| Crystal | Space group | System | Functional | Remark | Result | experiment |
|---|---|---|---|---|---|---|
| BaPr3Ni4 | P21/m | - | DFT (r2SCAN) | - | crystallographic density Dx 6.84 g/cm³; energy relative to competing phases 79 meV/atom; D(EF) 0.73 per eV per atom | - |
| aluminum-doped 4H-SiC with a doping concentration of 10^20.7 cm⁻³, grown at 2200 °C, an anion share of 1 and a hydrogen pressure of 10^−1 bar | - | - | Our DFT code (r2SCAN) | hydrogen from H2 or its compound with the anion, whichever gives it the lower chemical potential; in holes, at the solubility limit | base-10 logarithm of the doping limit per cm³ 20.65 | - |
| dimagnesium silicate | #227 | (211) facet | DFT (r2SCAN) | - | specific surface energy 1.8 J m-2 | - |
| Ba2InN | P21/m | - | a learned potential, which relaxed it where DFT didn't | - | MLIP-optimized volume 28.52 Å³/atom; MLIP formation energy of the MLIP-relaxed structure -0.496 eV atom⁻¹; E_hull (ML potential only, no DFT relaxation) 48 meV/atom | - |
| cadmium dichloride | #166 | - | evGW0 from PBE | - | evGW0 direct band gap 6.06 eV | band gap 6.4 eV (single crystal, near-normal-incidence reflectance) |
| structure no. 016200 of silicon with an extra 2 nitrogen and 1 hydrogen atom(s) and an overall charge of +1 | - | - | Our DFT code (PBEsol) | - | energy referenced to the starting point -0.96 eV | - |
| AlGaN with 80% Al content doped with 10^19.5 cm⁻³ of silicon and grown at 900 °C under Δμ(N) = −1 eV | - | - | VASP (PBEsol, Makov-Payne) | - | log10 of the free electron concentration in cm⁻³ 18.66; thermodynamic supersaturation of the donor impurity 0.370 eV | - |
| SnSi4O(AsO4)6 | #148 | species: O2 | DFT (r2SCAN) | - | decomposition energy per O2 released 2.07 eV per molecule; first-stage gravimetric O2 release capacity 3.0 % | - |
| SmRuGe | P4/nmm | - | DFT-PBEsol | - | average volume per atom 20 Å³/atom | SmRuGe (Pnma): volume 19.11 Å³/atom (diffraction) |
| RhSbP | #14 | - | DFT (r2SCAN) | - | average volume per atom 18 Å³/atom | - |
| BaNi | #194 | (10-10) facet, no spin | DFT-PBE | - | work function 2.0 eV | - |
| Ca2YMg4Ge4 | Immm | (011) surface | DFT (r2SCAN) | - | work function 2.2 eV | - |
| Ra2PdAu | #225 | - | DFT (r2SCAN) | - | average volume per atom 33 Å³/atom | - |
| V3CrB4 | Amm2 | (001) surface | RPBE | - | adsorption energy of atomic hydrogen at the GGA-RPBE level -0.68 eV; ΔE_OH* (RPBE) -1.47 eV; RPBE adsorption energy of H relative to that of OH 0.79 eV | - |
| cadmium diiodide | #166 | - | r2SCAN+rVV10 | - | calculated E_gap 2.7 eV | CdI2 (phase not stated): band gap 3.48 eV |
| Na4BaO3 | R-3 | compare: mixture | DFT-PBE | - | V_atom (PBE) 16.52 Å³/atom; ΔEf (PBE) -1.480 eV atom⁻¹ | - |
| rock-salt ScS | Fm-3m | - | DFT (r2SCAN) | - | weighted surface energy γ̄ (Wulff shape) 0.59 J m-2; percentage area of the main crystallographic form in the equilibrium habit 100 %; equilibrium morphology flatness 1; elongation of the crystal's equilibrium form 1; Wadell sphericity of the Wulff polyhedron 0.81; nanoparticle formation energy (size 5 nm) -2.011 eV atom⁻¹ | - |
| BAs doped to 10^19.4 cm⁻³ with beryllium, grown at 900 °C in 10^−3 bar of hydrogen with the anion chemical potential a fraction 0.5 of the way from the anion-poor to the anion-rich limit, and subsequently annealed at 575 °C | - | - | Our DFT code (r2SCAN) | - | decimal logarithm of the hole number density per cubic centimetre 19.40; chemical-potential supersaturation -0.0596 eV | - |
| ScCuGe2 | #129 | - | DFT (r2SCAN) | - | magnetic moment 0.0 Bohr magnetons per atom | - |
| Si(SO4)2 | #147 | - | r2SCAN+D4 | - | average volume per atom 11 Å³/atom | - |
| niobium dioxide bromide | #99 | - | hybrid DFT (HSE06) | - | calculated minimum direct band gap 2.80 eV | - |
| Ti2HgN | #194 | (10-12) facet | DFT (r2SCAN) | - | work function 3.6 eV | - |
| scandium oxide fluoride | #166 | - | r2SCAN+rVV10 | - | crystallographic density Dx 4.13 g/cm³; energy relative to competing phases 67 meV/atom; cohesive energy (E_coh) 6.71 eV atom⁻¹ | - |
| Cs3ScV2O8 | #164 | - | hybrid DFT (HSE06) | - | calculated minimum direct band gap 4.80 eV | - |
| LaNdThAl6 | #187 | - | DFT (r2SCAN) | 4f moments left out | magnetic moment 0.0 Bohr magnetons per atom | - |
| UAu2Pb | #139 | - | DFT (r2SCAN) | - | magnetic moment 0.0 Bohr magnetons per atom | - |
| Sr2Nb2O7 | Cmc21 | - | DFT (r2SCAN) | - | calculated E_gap 3.2 eV | band gap 4.0 eV (layered perovskite) |
| β-divanadium nitride | - | (10-10) facet | DFT (r2SCAN) | - | work function 3.4 eV | - |
| LiInO2 | I41/amd | - | r2SCAN+rVV10 | - | E_form -2.0 eV atom⁻¹ | - |
| antiperovskite La3PbC | - | - | r2SCAN+rVV10 | - | magnetic moment 0.0 Bohr magnetons per atom | - |
| MgSb2Se4 | #227 | - | r2SCAN+rVV10 | - | magnetic moment 0.0 Bohr magnetons per atom | - |
| threefold-coordinated oxygen vacancy adjacent to Si in polar HfO2 at Δμ(O) = −2 eV | - | - | VASP (PBEsol, Makov-Payne) | - | energy depth of the first captured electron 1.32 eV; optical detrapping energy of the first captured electron 2.65 eV; U (correlation energy) -0.492 eV; BE 1.06 eV | - |